Within r2SCAN+rVV10, corrected for spin-orbit coupling, tetragonal AuCsI3 perovskite (I4/mmm) is found to have a heat of formation of -0.80 eV per atom.

full-Heusler Pd2LiGe was studied in vdW-DF2, where its a equals 6.296 angstrom. Experiment gives it a = 6.008 Å (Heusler L21, 300 K, powder XRD).